First-principles data

Compound  Symmetry  System  Theory  V_RPBE [Å³/atom]  RPBE enthalpy of formation ΔH_f at 0 K [eV/atom]  observed
Li4MoO5  P-1, No. 2  compare: structure  RPBE  9.73  -1.981  volume 8.91 Å³/atom (diffraction)
CaY5As4  P-3m1, No. 164  compare: mixture  RPBE  29.08  -1.168  -
LaNiAl4  Cmcm, No. 63  compare: mixture  RPBE  19.00  -0.527  -